Task: estimate the PET-MAD-S 1.6 (machine-learned potential) result for trigonal Nb3TiCN3 (P3m1, trigonal) (uniaxial strain ∥ [11-20]: -2.4%).
Answer: energy relative to the unstrained cell 4.932 meV/atom and uniaxial stress, positive in tension -6.083 GPa

Task: estimate the HSE06 result for tetragonal intermetallic Ta4HfW5 (P4/mmm, tetragonal).
Answer: formation energy 0.00 eV per atom

In the lab, Cu3Pd (Pm-3m) shows a volume of 12.56 Å³/atom (diffraction).
Task: estimate the PET-OMAD-S (machine-learned potential) result for Cu3Au-type Cu3Pd.
Answer: volume 12.2 Å³ per atom

Q: What does HSE06 give for hexagonal Hf4ScGaN2 (hafnium scandium gallium nitride) (P-6m2, hexagonal) (uniaxial strain ∥ [1-100]: +2%)?
A: The density of states within about 0.2 eV of the Fermi level is 0.303 states/eV per atom.

Task: estimate the PBEsol result for monoclinic Rh3MnAs4 (rhodium manganese arsenide) (Pm, monoclinic).
Answer: formation energy -0.46 eV per atom

As measured, Fe (phase not stated) has a band gap of 0 eV (a metal, no gap).
Q: What does HSEsol give for hcp Fe (P63/mmc)?
A: The computed band gap is 0.00 eV.

Q: What does rVV10 give for trigonal NbW2MoSe8 (niobium tungsten molybdenum selenide) (P3m1, trigonal)?
A: The lowest optical phonon at the zone centre (negative if imaginary) is 14.80 cm⁻¹.

Q: What does HSE06 give for trigonal MoVTe4 (molybdenum vanadium telluride) (P-3m1, trigonal) ((0001) plane strained biaxially by +1%)?
A: The magnetic moment is 0.17 μB per atom.

Task: estimate the r2SCAN result for CoIrAl (F-43m) (spins parallel).
Answer: density of states within about 0.4 eV of the Fermi level 0.459 states/eV per atom, spin polarisation near the Fermi level -37.82 % and largest spin moment on one atom 2.104 μB

Q: What does r2SCAN give for Rb2MgCdF6 (Fm-3m) (+2% biaxial strain in the (001) plane)?
A: The volume is 15.5 Å³ per atom.

Q: What does WC give for tetragonal intermetallic NbZn2In (P4/mmm, tetragonal) (using the NbZn2Al cell parameters)?
A: The density of states within about 0.2 eV of the Fermi level is 0.214 states/eV per atom and the mean Fermi velocity is 7.406 10⁵ m/s.

Q: What does HLE16 give for tetragonal BeCu2SnTe4 (beryllium copper tin telluride) (I-4, tetragonal)?
A: The electron effective mass is 0.26 electron masses.